LDA gives NiCu3 (R-3m) (+1% biaxial strain parallel to (0001), zero out-of-plane strain) a density of states within about 0.2 eV of the Fermi energy of 0.545 states/eV per atom, a ⟨v_F⟩ of 5.230 10⁵ m/s, a strain energy per atom of 3.378 meV per atom and an average in-plane stress (tensile positive) of 4.677 GPa. In the lab, Sb (R-3m) shows a volume of 30.20 Å³/atom (diffraction). PBE predicts that Sb (Im-3m) has a mean atomic volume of 27.0 Å^3/atom. BLYP predicts that LiCdF3 (Pm-3m) (remark: doubtful) has a direction-averaged hole mass m_h (harmonic mean) of 1.082 m₀. PBEsol predicts that an atomically thin sheet of Sb2Se2Te (+0.8% equibiaxial in-plane strain) (remark: doubtful) has an IP of 5.46 eV. r2SCAN+rVV10 predicts that Sr2HfSnO6 (P4/mbm) (remark: doubtful: it includes the strain energy of another functional's geometry) has a formation energy per atom of -3.22 eV per atom. PET-MAD-S 1.6 (machine-learned potential) gives AgCuAl2 (P-6m2) (-1.5% biaxial strain parallel to (0001), zero out-of-plane strain) a lowest zone-center optical phonon frequency (negative if imaginary) of 69.01 cm^-1. r2SCAN gives AgTlCrO3 (Pnma) a magnetic moment of 0.42 μB/atom. PBEsol predicts that TiMoGeSi3 (C2) (ε_biax = -0.75% in the (001) plane) has a longest Ge–neighbour distance in the first coordination sphere of 2.764 Å and a strain perpendicular to the (001) plane of 0.419 %. PBEsol gives cubic perovskite AlBiO3 (Pm-3m) a mean atomic volume of 10.6 Å^3/atom. PBE+D3(BJ) predicts that WSSe (P-3m1) (ε_biax = +3% in the (0001) plane) has a mean atomic volume of 19.5 Å^3/atom. In the lab, CdO (Fm-3m) shows an optical gap of 2.29 eV (polycrystal, direct, Burstein-shifted, electron concentration 0.9 to 1.6e20 cm-3, photocurrent quantum yield spectra). r2SCAN predicts that rock salt CdO (remark: doubtful: so small a gap may close between the k-points) has a calculated electronic band gap of 0.04 eV. PBE+D3(BJ) predicts that Ga3PAs2 (P3m1) (remark: doubtful: it includes the strain energy of another functional's geometry) has a formation energy per atom of -0.32 eV per atom.